Task: estimate the DFT-PBEsol result for InTe (space group Fm-3m) (uniaxially strained by -3% along [111], zero transverse strain).
Answer: theoretical band gap E<sub>g</sub> 0.0 eV
When unstrained InTe (I4/mcm) is measured, the band gap is 0.22 eV (polycrystal, optical absorption).

Q: What does DFT-PBEsol give for Cs<sub>2</sub>PbF<sub>6</sub> (space group P-3m1) (4.5 GPa)?
A: The static ε<sub>r</sub> is 6.